Computed values

Q: What does DFT (PBEsol) give for orthorhombic CoZrH2 (space group Cmmm, #65)?
A: The density ρ is 7.464 g/cc, the nearest-neighbor distance averaged over all atoms is 1.941 Å, the a is 6.374 Å, the unit-cell edge length b is 7.419 Å, the unit-cell parameter c is 2.864 Å and the Co-site bond length averaged over the 5 nearest neighbours is 1.902 Å.

Task: estimate the DFT (PBEsol) result for La2Pt3Pd3 (space group P-4m2) (+2% biaxial strain in the (100) plane, other dimensions held).
Answer: strain energy 13.89 meV atom⁻¹ and mean in-plane stress σ∥ (positive = tensile) 5.733 GPa

Task: estimate the MACE-MPA-0 (machine-learned potential) result for orthorhombic MoTi2NbC4 (space group Cmm2, #35) (remark: without LO-TO splitting).
Answer: highest optical phonon frequency at Γ 544 cm-1

Q: What does LAK give for SrPbF4 (space group P4/nmm) (remark: doubtful: it includes the strain energy of another functional's geometry)?
A: The formation energy from the elements is -3.5 eV/atom.

Task: estimate the DFT (PBE) result for rhombohedral Al8FeCa3Ba2 (space group R3m, #160).
Answer: atomic volume 24 Å^3/atom

Task: estimate the rev-vdW-DF2 result for MoSeTe (space group P-6m2).
Answer: bulk modulus K 45 GPa

Q: What does DFT (PBE) give for tetragonal CuRbTe (space group P4/nmm, #129) ((001)-plane biaxial strain: +1%)?
A: The a is 4.769 Å, the unit-cell parameter c is 8.066 Å, the density ρ is 5.007 g/cc, the nearest-neighbor distance averaged over all atoms is 3.031 Å, the shortest Cu–neighbor distance in the first coordination shell is 2.764 Å and the distance from Cu to its farthest first-shell neighbor is 2.764 Å.

Task: estimate the DFT (PBE) result for tetragonal ordered SnS0.5Te0.5 (space group P4/mmm, #123) (remark: without LO-TO splitting).
Answer: highest optical phonon frequency at Γ 96 cm-1

Q: What does PBE+D3(BJ) give for tetragonal ordered Mg0.75Zn0.25O (space group I4/mmm, #139)?
A: The atomic volume is 15 Å^3/atom.

Q: What does r2SCAN meta-GGA give for WNbSi2 (space group R-3m)?
A: The density ρ is 8.499 g/cc, the nearest-neighbor distance averaged over all atoms is 2.516 Å, the a is 3.605 Å, the unit-cell parameter c is 17.33 Å and the W-site bond length averaged over the 6 nearest neighbours is 2.497 Å.

Q: What does MACE-MPA-0+D3(BJ) (machine-learned potential) give for AgLiTa2O6 (space group Cmmm)?
A: The Hill shear modulus is 92.39 GPa, the aggregate Young's modulus Y (VRH) is 233.8 GPa, the ν (Hill average) is 0.265, the longitudinal wave velocity of the polycrystalline aggregate is 6.031 km s⁻¹, the shear sound speed (polycrystalline) is 3.409 km s⁻¹ and the Debye characteristic temperature from elastic data is 493.6 K.

Q: What does DFT (PBEsol) give for rock-salt lithium hydride ((001)-plane biaxial strain: +1%)?
A: The lowest Γ-point phonon frequency excluding acoustic modes (imaginary reported as negative) is 581.4 cm-1, the average high-frequency dielectric constant is 4.660, the static refractive index n(0) averaged over directions is 2.159 and the optical anisotropy Δn (ne − no) is -0.025.
Experimentally, unstrained LiH (Fm-3m) has an electronic permittivity of 3.61 and a refractive index of 1.9847 (at 589.2 nm, 298 K, prism refraction).

Q: What does WC give for tetragonal CoFeMn (space group I4mm, #107)?
A: The magnetization M is 2.0 μB per atom.

Q: What does DFT (PBEsol) give for Nb5P6 (space group P63/mcm)?
A: The near-Fermi-level density of states (DOS, window half-width ≈ 0.4 eV) is 0.473 states/eV per atom.

Q: What does rev-vdW-DF2 give for rhombohedral Zn3GeO4 (space group R3m, #160)?
A: The atomic volume is 12 Å^3/atom.

Task: estimate the MACE-MPA-0+D3(BJ) (machine-learned potential) result for a 2D sheet of ScSbSeTe2.
Answer: formation energy from the elements -0.7 eV/atom